Compound  Symmetry  Case  Functional  Remark  Result  measured
Be2SiGeP3Sb  P1, triclinic  -  GGA-PBEsol  -  K0 83 GPa  -
GaAl2P3 (gallium aluminum phosphide)  P31m, trigonal  -  r²SCAN  -  ΔHf -0.67 eV/atom  -
intermetallic VWAgPt  Pmmm, orthorhombic  -  r²SCAN  -  mass per unit volume 14.81 g/cm3; mean nearest-neighbor separation 2.693 Å; cell length a 3.746 Å; lattice constant b 3.871 Å; c-axis length 4.156 Å; mean distance d_avg of the 12 nearest atoms from the Ag site 2.777 Å  -
In2GaAlO6 (indium gallium aluminum oxide)  P-6m2, hexagonal  +2.4% biaxial (0001) strain at constant perpendicular cell length  PBEsol+D3(BJ)  -  calculated bandgap energy 1.38 eV  -
intermetallic Mg3Sc3Rh2  P-62m, hexagonal  -  optB88-vdW  -  V/N 19.7 A^3/atom  -
FeNbF6 (iron niobium fluoride)  Fm-3m, cubic  -  PET-OMat-S (machine-learned potential)  -  K0 72 GPa  -
intermetallic AuCu3  R-3m, rhombohedral  -  GGA-PBEsol  -  V/N 12.8 A^3/atom  AuCu3 (Pm-3m): volume = 13.08 Å³/atom (diffraction)
intermetallic CaLaRu2Sn2  P4mm, tetragonal  -  PBEsol+DMFT  -  largest long-lived d-shell local moment in the paramagnetic state 0.078 Bohr magnetons; maximum instantaneous local moment of a d shell 1.452 Bohr magnetons; quasiparticle mass enhancement factor m*/mb 1.079  -
L12 Ru3Nb  Pm-3m, cubic  -  LDA  -  density of electronic states g(E) within roughly 0.2 eV on either side of the Fermi level 1.046 states/eV per atom; mean Fermi speed 5.082 10⁵ m/s  -
intermetallic TiAu2Sn  P4/mmm, tetragonal  -  HSE  -  density of electronic states g(E) within roughly 0.2 eV on either side of the Fermi level 0.569 states/eV per atom; mean Fermi speed 4.442 10⁵ m/s  -
Ba2SH2  I4/mmm, tetragonal  -  vdW-DF3-opt2  -  V/N 22.4 A^3/atom  -
TlGaCl6 (thallium gallium chloride)  R-3, rhombohedral  -  GGA-PBEsol  -  electron band mass 0.40 m_e  -
PNO  I2_12_12_1, orthorhombic  uniaxial strain ε = +1.6% along [100]  r²SCAN  without LO-TO splitting  ω_max(Γ) 1289 1/cm  -
Y3Sb2S  P-3m1  -  HISS  -  calculated bandgap energy 0.00 eV  -
Ga4AsSb3  P3m1  -  GGA-PBEsol  -  ΔHf -0.14 eV/atom  -
Sc8Si3C3  C2, monoclinic  -  GGA-PBEsol  -  ΔHf -0.53 eV/atom  -
In2SnTe (indium tin telluride)  I-42d, tetragonal  -  N12  -  ΔHf -0.05 eV/atom  -
intermetallic RuAl2  I4/mmm, tetragonal  +2.25% axial strain along [001] at fixed cross-section  N12  -  lowest zone-center optical phonon frequency (negative if imaginary) 225.2 1/cm  -
TaNiGe (tantalum nickel germanide)  P-6m2, hexagonal  -  LDA  -  density of electronic states g(E) within roughly 0.2 eV on either side of the Fermi level 0.648 states/eV per atom; mean Fermi speed 2.305 10⁵ m/s  -
BGa2As2Sb  P3m1, trigonal  -  GGA-PBEsol  -  reciprocal of the direction-averaged inverse hole effective mass 0.126 m_e; shear modulus (VRH average) 52.24 GPa; Hill Young's modulus EH 128.1 GPa; elastic stiffness constant C11 154.3 GPa; elastic stiffness constant C12 41.82 GPa  -
MnCr2Te4 (manganese chromium telluride)  P-1, triclinic  -  r²SCAN  -  shear modulus (VRH average) 26.57 GPa; Hill Young's modulus EH 66.84 GPa; ω_max(Γ) of the simulation cell 234.2 1/cm; highest spin magnetic moment among all atomic sites 4.403 Bohr magnetons; Poisson's ratio (Hill) 0.258; longitudinal wave velocity of the polycrystalline aggregate 3.619 km s⁻¹  -
bromellite (beryllium oxide)  -  applied [11-20]–[0001] shear of +3.6%  GGA-PBEsol  -  lowest zone-center optical phonon frequency (negative if imaginary) 322.6 1/cm; mean phonon thermal conductivity κph at a temperature of 300 K 350.0 W m-1 K-1; κL perpendicular to c at 300 K 351.0 W m-1 K-1; κL,c(300 K) 348.0 W m-1 K-1; directionally averaged lattice thermal conductivity at 300 K without isotope scattering 357.2 W m-1 K-1  unstrained BeO (P63mc): thermal conductivity = 2.5 W/(cm K) (approximate), thermal conductivity = 2.2 W/(cm K) (ceramic, 99.5% BeO); unstrained BeO (bromellite, P63mc): thermal conductivity = 370 W/(m K) (in the basal plane)
Fe2Ga2S5 (iron gallium sulfide)  P-3m1, trigonal  +2.4% axial strain along [11-20] at fixed cross-section  PBEsol+SOC  not the ground state  net spin moment 0.83 μB/atom  -
Nb4GeSiN2  P-6m2, hexagonal  -  GGA-PBEsol  without LO-TO splitting  ω_max(Γ) 538 1/cm  -
Hg2Pb3SSe4  R3m, rhombohedral  -  LDA  doubtful: it includes the strain energy of another functional's geometry  ΔHf -0.22 eV/atom  -
TiHfGe2Te2  P4mm, tetragonal  -  GGA-PBEsol  -  V/N 19.7 A^3/atom  -
WFr2OCl5  I4mm, tetragonal  -  GGA-PBEsol  -  shear modulus (VRH average) 5.67 GPa; Hill Young's modulus EH 14.56 GPa; elastic stiffness constant C11 17.39 GPa; elastic stiffness constant C12 6.40 GPa; elastic stiffness constant C13 8.70 GPa; elastic stiffness constant C33 19.26 GPa  -
Ca4AsTe2Cl  I4/mmm, tetragonal  -  GGA-PBEsol  -  low-frequency dielectric constant 18.7  -
Cu2HOCl  P4mm, tetragonal  -  r²SCAN+D3(BJ)  doubtful  reciprocal of the direction-averaged inverse hole effective mass 3.309 m_e  -
HgSnAsSb  R3m  -  HSE  -  calculated bandgap energy 0.00 eV  -
B3As2Sb  Imm2, orthorhombic  -1.2% (010) biaxial strain  PET-OMat-S (machine-learned potential)  -  mean phonon thermal conductivity κph at a temperature of 300 K 250.7 W m-1 K-1; directionally averaged lattice thermal conductivity at 300 K without isotope scattering 295.7 W m-1 K-1  -
Na2GeBr2Cl2  Cmmm, orthorhombic  -  r²SCAN  -  reciprocal of the direction-averaged inverse hole effective mass 1.175 m_e; ω_max(Γ) of the simulation cell 210.7 1/cm  -